PBEsol+DMFT gives V₄Ta (I4/m) a calculated band gap Eg of 0.00 eV.
LDA gives Ba2HfTiRh2Sb4 (C222) a calculated band gap Eg of 0.00 eV.
PBEsol predicts that Al₃Ni₂Y (P6/mmm) has a calculated band gap Eg of 0.00 eV.
HSE06 gives PtCa₂SrBa (P4/mmm) a calculated band gap Eg of 0.00 eV.
r2SCAN+D3(BJ) predicts that cubic antiperovskite Ca₃GeO has a calculated band gap Eg of 0.21 eV. As measured, Ca3GeO (Imma) has a band gap of 0.8 eV (powder, diffuse reflectance).
MS-PBEl predicts that Ni2GaAl (P4/mmm) has a calculated band gap Eg of 0.00 eV.
PBEsol gives InTl₂Sc₃Se₆ (C2/m) (remark: doubtful: the gap is so narrow that the bands may be crossed or inverted) a calculated band gap Eg of 0.14 eV.
HSE12s gives CsCdBi (P4/nmm) (+5.4% shear strain between [100] and [001]) a calculated band gap Eg of 0.00 eV.
r²SCAN predicts that NiV₄ (C2/m) ((001) plane strained biaxially by +1.5%) has a calculated band gap Eg of 0.00 eV.
HSE06 gives Ga₃BN₃P (P3m1) a calculated band gap Eg of 1.42 eV.
TM predicts that AlCuPt₂ (P4/mmm) has a calculated band gap Eg of 0.00 eV.
DD-RSH-CAM predicts that Ag₂WS₄ (silver tungsten sulfide) (I4̄2m) (ε = +3% along [100], all other strain components zero) has a calculated band gap Eg of 2.54 eV.
r²SCAN predicts that Co2Zn2Ge (P-3m1) (-0.8% uniaxial strain along [11-20]) has a calculated band gap Eg of 0.00 eV.
r2SCAN0 gives Zn₂Mg₂S₃Te (P3m1) a calculated band gap Eg of 2.09 eV.
PBEsol predicts that Hg₆SSe₂Te₃ (P3m1) has a calculated band gap Eg of 0.00 eV.
r²SCAN gives Cu3AsTe4 (I-42m) (+2% uniaxial strain along [100], other dimensions held) a calculated band gap Eg of 0.00 eV.
HSE06 predicts that Li2PbGeS3Se (Cm) has a calculated band gap Eg of 2.75 eV.
HSE06 predicts that Cu₄HfMg (F4̄3m) has a calculated band gap Eg of 0.00 eV.
PBEsol gives HfSnSi₂O₈ (Cmm2) a calculated band gap Eg of 2.63 eV.
HISS predicts that Ge₁₃C (I4̄m2) (ε_biax = +2% in the (001) plane, all other strains zero) (remark: doubtful) has a calculated band gap Eg of 0.33 eV.
HSE06 predicts that WP2 (C2/m) (+1.8% shear strain between [100] and [010]) has a calculated band gap Eg of 0.00 eV. In the lab, unstrained WP2 (Cmc21) shows a band gap of 0 eV (a metal, no gap).
mTASK gives ZrPtPb (F-43m) a calculated band gap Eg of 1.18 eV.
HSE06 predicts that Ga₃InPAs₃ (R3m) (uniaxial [11̄00] strain of +3%) has a calculated band gap Eg of 0.67 eV.
GW (G0W0 from HSE06) gives Ba2SrPbSe4 (P2/m) (+1.5% biaxial strain in the (001) plane) a calculated band gap Eg of 3.24 eV.